Crystal & Symmetry & System & Functional & Remark & ε$_{inf}$ & measured \\
\hline
rock-salt SrSe & Fm$\bar{3}$m, No. 225 & - & revPBE & - & 5.02 & electronic permittivity = 4.33 (rock salt (B1)) \\
wurtzite ZnS & P6$_3$mc, No. 186 & - & RPBE & - & 5.72 & ZnS (phase not stated): electronic permittivity = 5.13 \\
PbHfO3 & Pbam & - & revPBE & - & 5.90 & - \\
thenardite (Na$_2$SO$_4$) & - & - & RPBE & - & 2.17 & - \\
MgO & Fm$\bar{3}$m, No. 225 & structure from r2SCAN relaxation & r²SCAN with independent particles and G0W0's gap & - & 2.65 & electronic permittivity = 3 (square of refractive index) \\
perovskite KTaO$_3$ & - & at the r2SCAN+rVV10 geometry & r2SCAN meta-GGA & - & 4.90 & electronic permittivity = 4.592 \\
RbCoF3 & Pm-3m & - & PBE+U & - & 2.56 & electronic permittivity = 2.18 (infrared reflectivity fit) \\
BaMnO$_3$ & P6$_3$mc, No. 186 & geometry optimized at the r²SCAN-D4 level & HSE06 hybrid DFT & on the structure from r²SCAN+D4 & 4.55 & - \\
SrGa2O4 & P21/c & - & HSE06 hybrid DFT & - & 3.02 & - \\
perovskite PrScO$_3$ & - & geometry optimized at the r²SCAN-D4 level & r2SCAN meta-GGA & - & 4.56 & - \\
cryolite (Na$_3$AlF$_6$) & - & - & PBE+D3 & - & 1.89 & - \\
Bi$_2$Mo$_2$O$_9$ & P2$_1$/c, No. 14 & - & r²SCAN0 & - & 4.40 & - \\